{"compound": "BaAgBr₆", "space_group": "C2/m, No. 12", "method": "PBEsol", "mass per unit volume [g cm⁻³]": 4.947, "nearest-neighbor distance averaged over all atoms [Å]": 2.693, "lattice parameter a [Å]": 7.970, "lattice constant b [Å]": 10.28, "c-axis lattice parameter [Å]": 6.478, "∠(a, c) of the conventional cell [°]": 113.6}
{"compound": "CdSiAs₂ (cadmium silicon diarsenide)", "space_group": "Pmn2₁, No. 31", "method": "PBEsol", "mass per unit volume [g cm⁻³]": 5.002, "nearest-neighbor distance averaged over all atoms [Å]": 2.390, "experiment": "CdSiAs2 (chalcopyrite, I-42d): density 5.12 g/cm³ (X-ray density, X-ray diffraction)"}
{"compound": "PbSi4C3Ge2", "space_group": "Imm2", "method": "r²SCAN+rVV10", "mass per unit volume [g cm⁻³]": 5.160, "nearest-neighbor distance averaged over all atoms [Å]": 2.037, "lattice parameter a [Å]": 3.152, "lattice constant b [Å]": 3.235, "c-axis lattice parameter [Å]": 31.61, "mean Pb-site bond distance (CN = 2) [Å]": 2.402}
{"compound": "CaPbCu₄O₆", "space_group": "Pmm2, No. 25", "method": "r2SCAN", "mass per unit volume [g cm⁻³]": 6.288, "nearest-neighbor distance averaged over all atoms [Å]": 1.954, "lattice parameter a [Å]": 4.016, "lattice constant b [Å]": 10.63, "c-axis lattice parameter [Å]": 3.693, "mean Pb-site bond distance (CN = 8) [Å]": 2.716}
{"compound": "CsIBr₆", "space_group": "P1̄, No. 2", "method": "r2SCAN", "mass per unit volume [g cm⁻³]": 3.817, "nearest-neighbor distance averaged over all atoms [Å]": 2.748, "lattice parameter a [Å]": 5.550, "lattice constant b [Å]": 7.200, "c-axis lattice parameter [Å]": 8.752, "mean Cs-site bond distance (CN = 6) [Å]": 3.753}
{"compound": "ReMoP2", "space_group": "P63/mmc", "method": "r2SCAN", "mass per unit volume [g cm⁻³]": 10.03, "nearest-neighbor distance averaged over all atoms [Å]": 2.436, "lattice parameter a [Å]": 3.258, "c-axis lattice parameter [Å]": 12.40, "mean Re-site bond distance (CN = 6) [Å]": 2.436}
{"compound": "La₂S₂Te", "space_group": "I4/mmm, No. 139", "method": "r2SCAN", "mass per unit volume [g cm⁻³]": 5.090, "nearest-neighbor distance averaged over all atoms [Å]": 2.995, "lattice parameter a [Å]": 4.619, "c-axis lattice parameter [Å]": 14.36, "mean La-site bond distance (CN = 4) [Å]": 2.782}
{"compound": "PtMoS₄", "space_group": "C2/m, No. 12", "method": "r²SCAN+rVV10", "mass per unit volume [g cm⁻³]": 6.164, "nearest-neighbor distance averaged over all atoms [Å]": 2.406, "lattice parameter a [Å]": 12.27, "lattice constant b [Å]": 3.403, "c-axis lattice parameter [Å]": 6.189, "∠(a, c) of the conventional cell [°]": 119.1}
{"compound": "Cd₂Zn₃Te₂O₃", "space_group": "P1, No. 1", "method": "HSE06", "mass per unit volume [g cm⁻³]": 6.378, "nearest-neighbor distance averaged over all atoms [Å]": 2.158, "lattice parameter a [Å]": 5.637, "lattice constant b [Å]": 6.187, "c-axis lattice parameter [Å]": 6.428, "average Cd-site bond length (first coordination sphere) [Å]": 2.309}
{"compound": "Li₆TeO₆ (lithium orthotellurate)", "space_group": "R3̄, No. 148", "method": "PBEsol", "remark": "doubtful", "mass per unit volume [g cm⁻³]": 3.237, "nearest-neighbor distance averaged over all atoms [Å]": 1.930, "lattice parameter a [Å]": 8.094, "c-axis lattice parameter [Å]": 7.195, "experiment": "a = 7.92, c = 6.964 Å (diffraction)"}
{"compound": "Al₆AsN₅", "space_group": "Cm, No. 8", "method": "r2SCAN", "mass per unit volume [g cm⁻³]": 3.544, "nearest-neighbor distance averaged over all atoms [Å]": 1.933, "lattice parameter a [Å]": 5.586, "lattice constant b [Å]": 9.760, "c-axis lattice parameter [Å]": 5.566, "∠(a, c) of the conventional cell [°]": 108.6}
{"compound": "VFe₅", "space_group": "Cmmm, No. 65", "method": "r2SCAN", "remark": "doubtful", "mass per unit volume [g cm⁻³]": 7.696, "nearest-neighbor distance averaged over all atoms [Å]": 2.476, "lattice parameter a [Å]": 2.930, "lattice constant b [Å]": 12.08, "c-axis lattice parameter [Å]": 4.026, "mean Fe-site bond distance (CN = 12) [Å]": 2.608}